First-principles data

- HfZr3N4 (space group P4/mmm): DFT (PBEsol) elastic tensor component C33 596.8 GPa, elastic tensor component C44 127.0 GPa, Voigt-Reuss-Hill Poisson ratio ν_VRH 0.248, polycrystalline longitudinal sound velocity 7.397 km s⁻¹, polycrystalline shear wave velocity 4.280 km s⁻¹, θD^el 623.1 K
- SiS2 (space group P3221): DFT (PBEsol) elastic tensor component C33 111.8 GPa, elastic tensor component C44 26.46 GPa, Voigt-Reuss-Hill Poisson ratio ν_VRH 0.287, polycrystalline longitudinal sound velocity 4.873 km s⁻¹, polycrystalline shear wave velocity 2.663 km s⁻¹, θD^el 320.4 K
- HfWVC2 (space group R3m): DFT (PBEsol) elastic tensor component C33 483.4 GPa, elastic tensor component C44 143.6 GPa, ħω_p (directional average) 4.190 eV, intraband plasma frequency ωp (E ∥ ab) 4.181 eV, intraband plasma frequency ωp (E ∥ c) 4.208 eV, directionally averaged resistivity–mean free path product 15.42 10⁻¹⁶ Ω m²
- YCu (space group R-3m): DFT (PBEsol) elastic tensor component C33 132.7 GPa, elastic tensor component C44 37.98 GPa, Voigt-Reuss-Hill Poisson ratio ν_VRH 0.286, polycrystalline longitudinal sound velocity 4.539 km s⁻¹, polycrystalline shear wave velocity 2.485 km s⁻¹, θD^el 303.5 K; vs experimental value: YCu (Pm-3m): Poisson's ratio 0.3 (from measured elastic constants); YCu (Pnma): Debye temperature 260 K (calorimetric, calorimetry 2-80 K)
- ordered ZnS0.5Te0.5 (space group P-4m2): DFT (PBEsol) elastic tensor component C33 84.32 GPa, elastic tensor component C44 36.08 GPa, Voigt-Reuss-Hill Poisson ratio ν_VRH 0.307, polycrystalline longitudinal sound velocity 4.388 km s⁻¹, polycrystalline shear wave velocity 2.318 km s⁻¹, θD^el 269.9 K
- ordered Mg0.5Cd0.5Se (space group R3m): DFT (PBEsol) elastic tensor component C33 77.47 GPa, elastic tensor component C44 13.02 GPa, Voigt-Reuss-Hill Poisson ratio ν_VRH 0.362, polycrystalline longitudinal sound velocity 3.944 km s⁻¹, polycrystalline shear wave velocity 1.832 km s⁻¹, θD^el 204.3 K
- α-Ga2O3 (space group R-3c), at 6 GPa: DFT (PBEsol) elastic tensor component C33 365.7 GPa, elastic tensor component C44 89.68 GPa, Voigt-Reuss-Hill Poisson ratio ν_VRH 0.317, polycrystalline longitudinal sound velocity 7.619 km s⁻¹, polycrystalline shear wave velocity 3.942 km s⁻¹, θD^el 620.6 K; vs experimental value: Ga2O3 (C2/m) at ambient pressure: Poisson's ratio 0.31 (single crystal, resonant ultrasound spectroscopy), Debye temperature 738 K
- Nb2Mo3 (space group R-3m): r2SCAN meta-GGA elastic tensor component C33 302.8 GPa, elastic tensor component C44 110.2 GPa, ħω_p (directional average) 6.882 eV, intraband plasma frequency ωp (E ∥ ab) 7.068 eV, intraband plasma frequency ωp (E ∥ c) 6.495 eV, directionally averaged resistivity–mean free path product 8.371 10⁻¹⁶ Ω m²
- ordered ZnS0.5Se0.5 (space group P-4m2), under biaxial strain of +4.5% in the (001) plane: DFT (PBEsol) elastic tensor component C33 72.61 GPa, elastic tensor component C44 42.88 GPa, E_strain 19.24 meV/atom, mean in-plane stress σ∥ (positive = tensile) 3.337 GPa, Voigt-Reuss-Hill Poisson ratio ν_VRH 0.291, polycrystalline longitudinal sound velocity 4.656 km s⁻¹
- HfSnSe4 (space group I-4): DFT (PBEsol) elastic tensor component C33 28.74 GPa, elastic tensor component C44 11.51 GPa, Voigt-Reuss-Hill Poisson ratio ν_VRH 0.270, polycrystalline longitudinal sound velocity 2.066 km s⁻¹, polycrystalline shear wave velocity 1.159 km s⁻¹, θD^el 123.3 K
- TiTaCo6 (space group P-6m2): DFT (PBEsol) elastic tensor component C33 486.8 GPa, elastic tensor component C44 114.4 GPa, Voigt-Reuss-Hill Poisson ratio ν_VRH 0.291, polycrystalline longitudinal sound velocity 6.284 km s⁻¹, polycrystalline shear wave velocity 3.410 km s⁻¹, θD^el 504.8 K
- MoZr3N4 (space group P-6m2): r2SCAN meta-GGA elastic tensor component C33 496.1 GPa, elastic tensor component C44 101.4 GPa, Voigt-Reuss-Hill Poisson ratio ν_VRH 0.297, polycrystalline longitudinal sound velocity 7.605 km s⁻¹, polycrystalline shear wave velocity 4.087 km s⁻¹, θD^el 602.1 K
- Ta3VC2 (space group P3m1): DFT (PBEsol) elastic tensor component C33 490.9 GPa, elastic tensor component C44 115.3 GPa, ħω_p (directional average) 2.649 eV, intraband plasma frequency ωp (E ∥ ab) 2.621 eV, intraband plasma frequency ωp (E ∥ c) 2.703 eV, directionally averaged resistivity–mean free path product 29.96 10⁻¹⁶ Ω m²
- Ge2SiC (space group P-4m2), uniaxially strained by -2% along [001]: DFT (PBEsol) elastic tensor component C33 202.7 GPa, elastic tensor component C44 96.29 GPa, E_strain 3.320 meV/atom, uniaxial tensile stress (negative in compression) -3.244 GPa, Voigt-Reuss-Hill Poisson ratio ν_VRH 0.233, polycrystalline longitudinal sound velocity 6.726 km s⁻¹
- C14 ScOs2: DFT (PBEsol) elastic tensor component C33 323.6 GPa, elastic tensor component C44 68.59 GPa, Voigt-Reuss-Hill Poisson ratio ν_VRH 0.378, polycrystalline longitudinal sound velocity 4.920 km s⁻¹, polycrystalline shear wave velocity 2.177 km s⁻¹, θD^el 288.6 K; vs experimental value: Debye temperature 319 K (hexagonal Laves C14, MgZn2-type, calorimetric, low-temperature heat capacity)
- hexagonal diamond Si (space group P63/mmc), at 4 GPa: DFT (PBEsol) elastic tensor component C33 233.7 GPa, elastic tensor component C44 46.33 GPa, Voigt-Reuss-Hill Poisson ratio ν_VRH 0.266, polycrystalline longitudinal sound velocity 8.900 km s⁻¹, polycrystalline shear wave velocity 5.022 km s⁻¹, θD^el 620.6 K; vs experimental value: Si (Fd-3m) at ambient pressure: longitudinal speed of sound 9 km/s (anisotropic), transverse speed of sound 5.5 km/s, Debye temperature 647 K; Si (diamond cubic, Fd-3m) at ambient pressure: Poisson's ratio 0.28 (300 K, (100) orientation)
- LiAlTe2 (space group I-42d): DFT (PBEsol) elastic tensor component C33 40.64 GPa, elastic tensor component C44 18.46 GPa, Voigt-Reuss-Hill Poisson ratio ν_VRH 0.319, polycrystalline longitudinal sound velocity 3.374 km s⁻¹, polycrystalline shear wave velocity 1.740 km s⁻¹, θD^el 187.7 K
- barium antimonate (space group P-31m): DFT (PBEsol) elastic tensor component C33 103.2 GPa, elastic tensor component C44 34.64 GPa, Voigt-Reuss-Hill Poisson ratio ν_VRH 0.306, polycrystalline longitudinal sound velocity 5.164 km s⁻¹, polycrystalline shear wave velocity 2.728 km s⁻¹, θD^el 362.2 K
- CaGaGeH (space group P3m1): DFT (PBEsol) elastic tensor component C33 70.93 GPa, elastic tensor component C44 39.53 GPa, Voigt-Reuss-Hill Poisson ratio ν_VRH 0.195, polycrystalline longitudinal sound velocity 5.039 km s⁻¹, polycrystalline shear wave velocity 3.103 km s⁻¹, θD^el 396.6 K
- sodium yttrium sulfide (space group R-3m), under 2 GPa pressure: DFT (PBEsol) elastic tensor component C33 78.73 GPa, elastic tensor component C44 33.94 GPa, Voigt-Reuss-Hill Poisson ratio ν_VRH 0.243, polycrystalline longitudinal sound velocity 5.547 km s⁻¹, polycrystalline shear wave velocity 3.232 km s⁻¹, θD^el 385.5 K
- Nb2CN (space group P4/mmm): DFT-LDA elastic tensor component C33 742.8 GPa, elastic tensor component C44 149.5 GPa, Voigt-Reuss-Hill Poisson ratio ν_VRH 0.257, polycrystalline longitudinal sound velocity 8.546 km s⁻¹, polycrystalline shear wave velocity 4.887 km s⁻¹, θD^el 736.3 K
- GaAl2N3 (space group I-4m2): DFT (PBEsol) elastic tensor component C33 277.1 GPa, elastic tensor component C44 168.6 GPa, Voigt-Reuss-Hill Poisson ratio ν_VRH 0.258, calculated Vickers hardness (empirical relation) 17.26 GPa, polycrystalline longitudinal sound velocity 9.067 km s⁻¹, polycrystalline shear wave velocity 5.182 km s⁻¹
- B2NP (space group P-4m2): DFT (PBEsol) elastic tensor component C33 504.8 GPa, elastic tensor component C44 248.2 GPa, Voigt-Reuss-Hill Poisson ratio ν_VRH 0.146, calculated Vickers hardness (empirical relation) 32.40 GPa, polycrystalline longitudinal sound velocity 12.69 km s⁻¹, polycrystalline shear wave velocity 8.173 km s⁻¹
- CuAuSn (space group I4/mmm): DFT (PBEsol) elastic tensor component C33 179.0 GPa, elastic tensor component C44 35.59 GPa, Voigt-Reuss-Hill Poisson ratio ν_VRH 0.358, polycrystalline longitudinal sound velocity 3.618 km s⁻¹, polycrystalline shear wave velocity 1.701 km s⁻¹, θD^el 218.5 K
- Sc2AlN3 (space group I4/mmm): DFT (PBEsol) elastic tensor component C33 408.9 GPa, elastic tensor component C44 182.9 GPa, Voigt-Reuss-Hill Poisson ratio ν_VRH 0.195, polycrystalline longitudinal sound velocity 10.18 km s⁻¹, polycrystalline shear wave velocity 6.265 km s⁻¹, θD^el 944.5 K
- wurtzite BeO (space group P63mc), -0.5% biaxial strain in the (0001) plane: DFT (PBEsol) elastic tensor component C33 486.4 GPa, elastic tensor component C44 136.3 GPa, E_strain 0.721 meV/atom, mean in-plane stress σ∥ (positive = tensile) -2.707 GPa, Voigt-Reuss-Hill Poisson ratio ν_VRH 0.219, polycrystalline longitudinal sound velocity 11.93 km s⁻¹; vs experimental value: unstrained BeO (P63mc): Poisson's ratio 0.25 (ceramic, typical value), longitudinal speed of sound 11720 m/s (ceramic, 99.5% pure, density 2.86 g/cm3, acoustic microscopy pulse echo); unstrained BeO (bromellite, P63mc): C33 494 GPa (298 K), C44 153 GPa
- hexagonal hafnium diboride: DFT (PBEsol) elastic tensor component C33 478.6 GPa, elastic tensor component C44 278.6 GPa, Voigt-Reuss-Hill Poisson ratio ν_VRH 0.136, polycrystalline longitudinal sound velocity 7.305 km s⁻¹, polycrystalline shear wave velocity 4.744 km s⁻¹, θD^el 725.5 K; vs experimental value: Poisson's ratio 0.12 (AlB2 type), Debye temperature 550 K
- W4Nb (space group R-3m): r2SCAN meta-GGA elastic tensor component C33 452.4 GPa, elastic tensor component C44 147.2 GPa, ħω_p (directional average) 7.002 eV, intraband plasma frequency ωp (E ∥ ab) 6.973 eV, intraband plasma frequency ωp (E ∥ c) 7.060 eV, directionally averaged resistivity–mean free path product 9.583 10⁻¹⁶ Ω m²
- magnesium germanium nitride (space group P3m1): DFT (PBEsol) elastic tensor component C33 281.2 GPa, elastic tensor component C44 55.05 GPa, Voigt-Reuss-Hill Poisson ratio ν_VRH 0.280, polycrystalline longitudinal sound velocity 7.364 km s⁻¹, polycrystalline shear wave velocity 4.072 km s⁻¹, θD^el 590.4 K
- Nb2WCN2 (space group P3m1): DFT (PBEsol) elastic tensor component C33 822.8 GPa, elastic tensor component C44 247.2 GPa, ħω_p (directional average) 1.987 eV, intraband plasma frequency ωp (E ∥ ab) 2.277 eV, intraband plasma frequency ωp (E ∥ c) 1.214 eV, directionally averaged resistivity–mean free path product 38.19 10⁻¹⁶ Ω m²
- TiMo3Al2C2 (space group P3m1): DFT (PBEsol) elastic tensor component C33 328.1 GPa, elastic tensor component C44 147.0 GPa, Voigt-Reuss-Hill Poisson ratio ν_VRH 0.227, polycrystalline longitudinal sound velocity 7.429 km s⁻¹, polycrystalline shear wave velocity 4.415 km s⁻¹, θD^el 617.6 K
- MoSi3C4 (space group P3m1): GFN1-xTB (tight binding) elastic tensor component C33 318.2 GPa, elastic tensor component C44 79.18 GPa, Voigt-Reuss-Hill Poisson ratio ν_VRH 0.249, polycrystalline longitudinal sound velocity 8.681 km s⁻¹, polycrystalline shear wave velocity 5.016 km s⁻¹, θD^el 724.2 K